DFT results

Within r2SCAN+rVV10, AlBNP (Amm2) is found to have a V/N of 15.2 Å³ per atom. NbTiAlC (P-3m1) was studied in PET-OMAD-S (machine-learned potential), where its V/N equals 14.0 Å³ per atom. Within PBEsol, Zn6S5Te (P3m1) is found to have a V/N of 20.6 Å³ per atom. Within PBEsol, ordered In0.25Ga0.25Al0.5P (Pm) is found to have a V/N of 21.5 Å³ per atom. Pd2GeBi (Cm) (+0.5% uniaxial strain along [100]) was studied in PBE, where its V/N equals 19.4 Å³ per atom. Measurements on unstrained BaTiO3 (Amm2) find a volume of 12.87 Å³/atom (diffraction). orthorhombic barium titanium oxide (ε_biax = -2.4% in the (001) plane) was studied in AM05, where its V/N equals 12.4 Å³ per atom. Within LDA, Ti3CN2 (P-3m1) (+1% biaxial strain in the (0001) plane) is found to have a V/N of 9.5 Å³ per atom. GeScBiTe4 (I-4m2) (uniaxial strain ε = +2% along [001]) was studied in PET-MAD-S 1.6 (machine-learned potential), where its V/N equals 32.6 Å³ per atom.